Simulation summary

formula; space group; case; functional; remark; highest optical phonon frequency at Γ [cm-1]; measured
TiRuAl2; F-43m; under 4 GPa; PET-OMat-S (machine-learned potential); without LO-TO splitting; 374; -
CdZnPbO4; Imma; -; PBEsol; without LO-TO splitting; 536; -
sodium ozonide (NaO3); P21; under 5 GPa; PBEsol; without LO-TO splitting; 1079; -
Mg3Hg3Se5Te; P3m1; -; PET-OMAD-S (machine-learned potential); without LO-TO splitting; 286; -
HfNiP; P-6m2; +2.4% biaxial strain in the (0001) plane; r²SCAN; without LO-TO splitting; 395; -
Cs2InCl5; I4mm; -; r²SCAN; without LO-TO splitting; 318; -
Sr2OS; R-3m; lattice parameters set to Ba2OS values; PBEsol; without LO-TO splitting; 262; -
TiPtAl; P63/mmc; under uniaxial strain of +2.4% in the [11-20] direction, other dimensions fixed; r²SCAN; without LO-TO splitting; 331; -
ZrNiCuAl; F-43m; biaxially strained by +1.5% in the (001) plane, cell otherwise fixed; EAM (force field); without LO-TO splitting; 231; -
HfTi3Si2C6; P3m1; +0.75% biaxial strain in the (0001) plane; r²SCAN; without LO-TO splitting; 810; -
elemental nitrogen (N); P63/mmc; under uniaxial strain of +4.5% in the [11-20] direction, other dimensions fixed; rev-vdW-DF2; without LO-TO splitting; 2367; unstrained N2 (Pa-3): highest zone-centre phonon 2328 cm⁻¹ (Raman)
ZrSn2; I4/mcm; lattice parameters set to NbSn2 values; r²SCAN; without LO-TO splitting; 265; -
CaAuAg; Imma; -; PBEsol; without LO-TO splitting; 205; -
KVOBr3Cl; P1; (001) in-plane biaxial strain of -0.75%; r²SCAN; without LO-TO splitting; 1008; -
Cu2MnSiSe4; I-42m; -; LDA; without LO-TO splitting; 398; -
MgLa2Y; P4mm; biaxially strained by +1.6% in the (001) plane, cell otherwise fixed; SOGGA; without LO-TO splitting; 201; -
SrAg2Ga; R-3m; +0.8% uniaxial strain along [1-100]; SevenNet-0 (machine-learned potential); without LO-TO splitting; 132; -
SnSTe; P3m1; -; rVV10; without LO-TO splitting; 265; -
Mg2NiAu; Fm-3m; -; EAM (force field); without LO-TO splitting; 280; -
corundum-type indium sulphide; -; shear strain of +4.5% between the [0001] and [1-100] directions; LDA; without LO-TO splitting; 354; unstrained In2S3 (tetragonal defect spinel, I41/amd): highest zone-centre phonon 367 cm⁻¹ (Raman scattering)
LuNbS4; P2/c; -; r²SCAN; without LO-TO splitting; 432; -
ordered Hg0.6Zn0.4Te; I-4m2; +1.2% [001] uniaxial strain; BEEF-vdW; "doubtful: the differences between the cells may be largely numerical noise or rounding; without LO-TO splitting"; 169; -
AsP3; R3; -; PBEsol; without LO-TO splitting; 397; -
AlCu; P6/mmm; under uniaxial strain of +2.4% in the [1-100] direction, other dimensions fixed; PBEsol; without LO-TO splitting; 352; -
ordered Hg0.75Cd0.25Se0.25Te0.75; Pmm2; lattice parameters set to Hg3ZnSeTe3 values; PET-MAD-S 1.6+D3(BJ) (machine-learned potential); without LO-TO splitting; 179; -
ordered TlAlSe0.5Te1.5; P3m1; -; rVV10; without LO-TO splitting; 328; -
CaCo2SiSb; I4mm; (001) in-plane biaxial strain of +2.4%; PBEsol; without LO-TO splitting; 376; -
SnWMoS6; Cm; -1% [010] uniaxial strain; MACE-MPA-0+D3(BJ) (machine-learned potential); without LO-TO splitting; 409; -
Al2Se2ClBr; Cm; on the lattice of Al2Te2ClBr; PBEsol+D3(BJ)-ATM; without LO-TO splitting; 532; -
Mg4ZnS5; I4/m; -; r2SCAN+D3(BJ); without LO-TO splitting; 310; -
RhCu4Al5; P4/m; -; PET-OMAD-S (machine-learned potential); "doubtful: it relaxed to a cell whose proportions differ from the given one's by over 8%; without LO-TO splitting"; 360; -
CaRhO6Br; P312; -; AM05; without LO-TO splitting; 682; -